Calculated properties

We ran PBE+U on CaCo2C2O7 in R32 and found that its net magnetic moment μ is 0.00 μB per atom.
We ran DFT-LDA on Bi2RuAlO6 in Fm-3m (at p = 4 GPa) (remark: doubtful) and found that its net magnetic moment μ is 0.00 μB per atom.
When TiVO4 in I-4m2 (starting structure Pmn2_1) is calculated with r²SCAN, the net magnetic moment μ is 0.17 μB per atom.
We ran vdW-DF2 on Mn2NiAu in P4/mmm and found that its net magnetic moment μ is 2.09 μB per atom.
When Cu2CoMnO4 in I-4m2 (biaxial ε∥ = +1%, (001) plane) is calculated with GGA-PBE, the net magnetic moment μ is 0.57 μB per atom.
We ran GGA-PBE on NiAs-type CrTe (under +1.8% shear between [1-100] and [0001]) and found that its net magnetic moment μ is 1.92 μB per atom. Experimentally, unstrained CrTe (B8_1 (NiAs type), P63/mmc) has a saturation moment per atom of 1.23 μB (given as 2S).
When FeB in Cmcm is calculated with GGA-PBE, the net magnetic moment μ is 0.69 μB per atom. In the lab, FeB (beta-FeB type, Pnma) shows a saturation moment per atom of 0.55 μB (4 K, magnetometry).
When MnPS3 in C2/m is calculated with DFT-LDA (remark: not the ground state), the net magnetic moment μ is 0.98 μB per atom.
We ran r²SCAN on HfV3N4 in Cmmm (remark: doubtful) and found that its net magnetic moment μ is 0.24 μB per atom.
When MgNiHfO4 in P4_122 is calculated with PBE+U, the net magnetic moment μ is 0.29 μB per atom.
We ran r²SCAN on VSe2 in P-3m1 (remark: not the ground state; doubtful) and found that its net magnetic moment μ is 0.34 μB per atom.
We ran r²SCAN on FeCoC2O6 in P-1 and found that its net magnetic moment μ is 0.00 μB per atom.
When BaLuV2O6 in Cmmm is calculated with r²SCAN, the net magnetic moment μ is 0.00 μB per atom.
When Be3MnAu3Li in R3 is calculated with GGA-PBEsol, the net magnetic moment μ is 0.00 μB per atom.
We ran GGA-PBEsol on Fe4PtNi3 in C2/m and found that its net magnetic moment μ is 1.65 μB per atom.
When Cr2Te3 in P-31c (+1% biaxial strain in the (0001) plane) is calculated with GGA-PBEsol, the net magnetic moment μ is 1.21 μB per atom. Measurements on unstrained Cr2Te3 (P-31c) find a net moment of 0.8 μB/atom (from magnetisation measurements).